[r2SCAN+rVV10] Be3Ta2Zn (space group R-3m): mean atomic volume = 12.2 Å^3/atom
[r2SCAN+rVV10] Cs2Se4ZnZr (space group Fddd): mean atomic volume = 35.1 Å^3/atom
[optB86b-vdW] BC2Y2 (space group I4/mmm): mean atomic volume = 14.3 Å^3/atom
[r2SCAN meta-GGA] ZnInAlO4 (space group Cmcm): mean atomic volume = 11.5 Å^3/atom
[r2SCAN meta-GGA] Ge2HfNi3 (space group C2/m): mean atomic volume = 13.7 Å^3/atom
[r2SCAN meta-GGA] C15 LaOs2 (space group Fd-3m): mean atomic volume = 19.2 Å^3/atom [experiment: volume 19.29 Å³/atom (diffraction)]
[r2SCAN meta-GGA] In8La2Mg (space group P4/mmm): mean atomic volume = 27.0 Å^3/atom
[r2SCAN meta-GGA] Cu2CdSiTeS3 (space group Pmn21): mean atomic volume = 21.1 Å^3/atom
[r2SCAN+U] F2Li2MnO8P2V (space group P-1): mean atomic volume = 10.9 Å^3/atom
[r2SCAN meta-GGA] Heusler GaNi2Ta: mean atomic volume = 13.0 Å^3/atom [experiment: volume 13.05 Å³/atom (diffraction)]
[r2SCAN meta-GGA] CaF6Ti (space group Fm-3m): mean atomic volume = 17.4 Å^3/atom [experiment: CaF6Ti (R-3m): volume 16.99 Å³/atom (diffraction)]
[DFT (PBEsol)] MoSc2 (space group I4/mmm): mean atomic volume = 20.1 Å^3/atom
[r2SCAN meta-GGA] B4ScY (space group P6/mmm): mean atomic volume = 11.1 Å^3/atom
[r2SCAN+rVV10] AgHgSI (space group P212121): mean atomic volume = 28.9 Å^3/atom [experiment: AgHgSI (Pmma): volume 29.06 Å³/atom (diffraction)]
[r2SCAN meta-GGA] AlCaGeH (space group P4/nmm): mean atomic volume = 17.3 Å^3/atom
[HSE06 hybrid DFT] SiTeS (space group Pbam): mean atomic volume = 38.4 Å^3/atom